Calculated properties

GaZnHf4 [I422, no. 97] | DFT-PBEsol | softest optical mode frequency at q = 0 (negative if unstable): 84.87 cm⁻¹ | ρ_ab (phonon-limited, 300 K): 87.23 micro-ohm cm | ρ_ph(300 K) along c: 21.79 micro-ohm cm | electron-phonon coupling parameter: 0.393 | electron mean free path at 300 K: 3.871 nm
InGa3Se4Te2 [Cm] | CAM-B3LYP+SOC | theoretical band gap E_g: 3.92 eV
GaZnBa [P-6m2, no. 187] | HISS | softest optical mode frequency at q = 0 (negative if unstable): 77.52 cm⁻¹
TaGaSrSe5 [C2/c, no. 15] | M05-2X | theoretical min. direct gap: 2.459 eV
Ge3HfO8 [C2/m] | DFT-r2SCAN | theoretical min. direct gap: 2.734 eV
Ga2PdSc3 [P4/mmm, no. 123] | DFT-PBEsol | bulk modulus: 97 GPa
Pd4NiCoFe2P4 [I-42m, no. 121], shear strain of +2.25% between the [100] and [001] directions | MACE-MPA-0 (machine-learned potential) | strain energy: 1.063 meV per atom | τ: 1.188 GPa
Fe2SrSb2 [P-3m1, no. 164] | PET-OMat-S (machine-learned potential) | elastic stiffness c44: 20.88 GPa | Poisson's ratio (Voigt–Reuss–Hill average): 0.415 | v_L (polycrystal): 3.107 km s⁻¹ | transverse wave speed c_T in a polycrystalline solid: 1.184 km s⁻¹ | Debye temperature from elastic wave velocities: 138.4 K
AlAg3 [P-6m2, no. 187] | DFT-r2SCAN | bulk modulus: 106 GPa
CdPb2SSe2 [P-3m1, no. 164] | PET-OMat-S (machine-learned potential) | formation energy from the elements: -0.53 eV/atom
ThCs2I6 [P-3m1, no. 164] | PET-OMat-S (machine-learned potential) | average volume per atom: 52.2 Å³/atom
La3NiO [Pm-3m, no. 221] | HSE12s (remark: without LO-TO splitting) | maximum zone-center phonon frequency (no LO-TO splitting): 393 cm⁻¹
PbFe3Sb2 [P-6m2, no. 187] | DFT-r2SCAN | mean density of states in a window of roughly ±0.2 eV centred on E_F: 0.463 states/eV per atom | DOS spin polarization near E_F: -28.43 % | maximum spin magnetic moment on a single atom: 2.885 μ_B
InSb [P42/mnm] | DFT-PBEsol | elastic stiffness c44: 15.18 GPa | Poisson's ratio (Voigt–Reuss–Hill average): 0.344 | calculated Vickers hardness (empirical relation): 2.052 GPa | v_L (polycrystal): 3.270 km s⁻¹ | transverse wave speed c_T in a polycrystalline solid: 1.593 km s⁻¹ | Debye temperature from elastic wave velocities: 160.4 K; vs observed: InSb (F-43m): Poisson's ratio = 0.298 (isotropic average of measured elastic constants), longitudinal speed of sound = 3.4 km/s, transverse speed of sound = 1.91 km/s (293 K), Debye temperature = 202 K; InSb (zincblende, F-43m): Knoop hardness = 2.19 GPa (300 K)
InSc4N5 [I4/m, no. 87] | PET-OMat-S (machine-learned potential) | softest optical mode frequency at q = 0 (negative if unstable): 165.4 cm⁻¹
Rb2CsBr3 [P-3m1, no. 164], cell parameters taken from CsRb2Cl3 | DFT-HSE06 | average nearest-neighbor distance ⟨d_NN⟩: 3.367 angstrom | ⟨d_NN⟩ (Br site, 6-fold coordination): 3.392 angstrom
Ga2S2BrI [Pmm2] | rVV10 (remark: without LO-TO splitting) | maximum zone-center phonon frequency (no LO-TO splitting): 306 cm⁻¹
SnPtBa [P-6m2, no. 187] | LAK | average volume per atom: 31.6 Å³/atom
SnSi7 [P-43m] | DFT-PBEsol | highest Gamma-point phonon wavenumber of the calculated cell: 475.9 cm⁻¹ | ΔH_mix from the Fd-3m end members Si and Sn: 73.01 meV per atom
SrLi2SiTe4 [I-42m] | DFT-HSE06 (remark: without LO-TO splitting) | maximum zone-center phonon frequency (no LO-TO splitting): 365 cm⁻¹
ZnCu2SiS2Se2 [Fmm2, no. 42], -1% biaxial strain parallel to (001) | DD-r2SCANH | theoretical band gap E_g: 2.20 eV
YLiS2 [I41/amd, no. 141], -1.6% biaxial strain parallel to (001) | Hartree-Fock | theoretical band gap E_g: 9.30 eV
In3Se2 [C2/m] | DFT-PBEsol | average volume per atom: 26.0 Å³/atom
Mg2B [P-3m1, no. 164] | DFT-HSE06 | average volume per atom: 15.8 Å³/atom
Ga2Cs2As2O [C2/m, no. 12], shear strain of +6.75% between the [100] and [010] directions | DFT (LDA) | strain energy: 9.299 meV per atom | τ: 1.752 GPa
ScZr3Sb2 [P-4m2, no. 115] | PET-OMAD-S (machine-learned potential) | highest Gamma-point phonon wavenumber of the calculated cell: 288.0 cm⁻¹ | Sc2Sb–Zr2Sb mixing energy (P4/nmm endmembers as reference): 32.37 meV per atom
TaTiCd [P4/nmm, no. 129] | MACE-MPA-0 (machine-learned potential) (remark: without LO-TO splitting) | maximum zone-center phonon frequency (no LO-TO splitting): 202 cm⁻¹
alpha-As2Te3 [C2/m, no. 12] | HSE06+D3(BJ) | theoretical min. direct gap: 0.869 eV; vs observed: band gap = 1.0 eV (298 K)
Sn3WS6Te2 [P3m1, no. 156] | DFT-r2SCAN (remark: doubtful: it includes the strain energy of another functional's geometry) | formation energy from the elements: -0.18 eV/atom
Sn2Sb2Te5 [Cm, no. 8] | B3LYP | average volume per atom: 38.7 Å³/atom
MoGeO2 [R-3m, no. 166], -1% [11-20] uniaxial strain | DFT-HSE06 | theoretical band gap E_g: 0.00 eV
NbW2MoSi8 [Cmmm] | DFT-PBEsol | softest optical mode frequency at q = 0 (negative if unstable): 146.8 cm⁻¹ | electron-phonon coupling parameter: 0.213 | electron mean free path at 300 K: 11.30 nm